Simulation summary

1. Co2Ni3Si10 (space group Immm, no. 71): optB88-vdW electronic DOS in a window of about ±0.4 eV centered on the Fermi energy 0.169 states/eV per atom
2. AgCu5Sb2 (space group Amm2, no. 38): LAK (remark: doubtful: it includes the strain energy of another functional's geometry) ΔHf 0.12 eV per atom
3. BaMnSTe (space group Pmm2, no. 25): PBE ΔHf -1.18 eV per atom
4. Fe3Pt2Ni3 (space group P4mm): PBE ΔHf -0.14 eV per atom
5. In2GaN2Sb (space group Imm2): PET-OMat-S (machine-learned potential) bulk modulus K 85 GPa
6. Nb8Ni2GaSi (space group P422, no. 89): PET-OMat-S (machine-learned potential) bulk modulus K 177 GPa
7. Bi2Te3, sheet: r2SCAN ionisation energy 5.65 eV
8. quartz (silicon dioxide) (space group P3_221, no. 154), +0.5% biaxial strain parallel to (0001): PET-OMAD-S+D3(BJ) (machine-learned potential) average volume per atom 12.5 Å3/atom; vs measured: unstrained SiO2 (P3221): volume = 12.55 Å³/atom (diffraction)
9. CoFePt3Ni3 (space group P-4m2, no. 115): RPBE electronic DOS in a window of about ±0.2 eV centered on the Fermi energy 1.148 states/eV per atom, spin polarization around the Fermi energy -71.99 %, highest spin moment of any atom 3.124 Bohr magnetons
10. ordered Ga0.75Al0.25P (space group Cm, no. 8), +3% biaxial strain parallel to (001): MS2 calculated Eg 1.55 eV
11. SbCoS3 (space group P4mm, no. 99): PET-MAD-S 1.6 (machine-learned potential) average volume per atom 19.4 Å3/atom
12. WMoGe2Si2 (space group P4mm, no. 99): PET-OMat-S (machine-learned potential) (remark: without LO-TO splitting) highest-frequency Γ mode without LO–TO splitting 359 cm-1